Calculated properties

QSGW run on In2Li2GeS6 (Cc), at the r²SCAN equilibrium geometry finished: computed band-gap energy = 4.31 eV [measured: band gap 3.45 eV (powder)]
DFT (r2SCAN) run on InTi2C MAX phase finished: C33 = 266 GPa, C44 = 93.2 GPa, C66 = 117 GPa
r²SCAN+rVV10 run on holmium orthovanadate (HoVO4) (I41/amd) finished: unit-cell edge length a = 7.064 Å, lattice parameter c = 6.239 Å [measured: a = 7.122, c = 6.289 Å (tetragonal zircon type, 300 K, powder XRD)]
mBJ run on Na6Si3OS8 (P21/c), at the r²SCAN equilibrium geometry finished: computed band-gap energy = 4.75 eV [measured: Na6Si3OS8 (monoclinic): band gap 3.57 eV]